Q: What does r2SCAN give for thorium beryllium hydride (ThBe₂H₂) in P-3m1?
A: The volume is 11.4 Å³/atom.

Q: What does r2SCAN give for LiLaSn in F-43m?
A: The volume is 32.6 Å³/atom.

Q: What does r2SCAN give for Mn₂BeSi₂O₇ in P-42₁m?
A: The volume is 10.5 Å³/atom.

Q: What does r2SCAN+U give for NiF4 in I41md?
A: The volume is 10.7 Å³/atom.

Experiment gives WO3 (P21/c) a volume of 13.24 Å³/atom (diffraction).
Task: estimate the r2SCAN result for tungsten oxide (WO₃) in P31m.
Answer: volume 15.1 Å³/atom

Task: estimate the r2SCAN+D4 result for Ti₂O₇C₂ in C2/m.
Answer: volume 17.7 Å³/atom

Q: What does r2SCAN give for lanthanum bismuth sulfide (LaBiS₃) in P2₁/m?
A: The volume is 26.4 Å³/atom.

Q: What does r2SCAN give for PbSbTe2 in P4/mmm?
A: The volume is 33.1 Å³/atom.